Calculated properties

Experiment gives BiIO4 (Pca21) an optical gap of 3.2 eV (powder, indirect, hydrothermal 24 h, 30 nm crystallites, diffuse reflectance Tauc plot). r2SCAN+rVV10 gives monoclinic BiIO₄ (C2/m) a computed band gap of 2.8 eV.
r2SCAN meta-GGA gives ScZrAs2 (R-3m) a computed band gap of 0.0 eV.
Measurements on SiC (F-43m) find a band gap of 2.4 eV (cubic 3C zincblende). HSE06 hybrid DFT predicts that 3C-SiC has a computed band gap of 2.2 eV.
HSE06 hybrid DFT gives KBO2 (R-3c) a computed band gap of 6.0 eV.
r2SCAN meta-GGA predicts that LaCuSi (P-6m2) has a computed band gap of 0.0 eV.
HSE06 hybrid DFT gives orthorhombic Sr₃SnH₂ (strontium tin hydride) (Cmcm) a computed band gap of 0.6 eV.
r2SCAN+rVV10 gives trigonal Y₂Se₃ (yttrium selenide) (P3̄m1) a computed band gap of 1.9 eV.
HSE06 hybrid DFT gives tetragonal Sr₂RhOsO₆ (strontium rhodium osmium oxide) (I4/m) a computed band gap of 1.1 eV.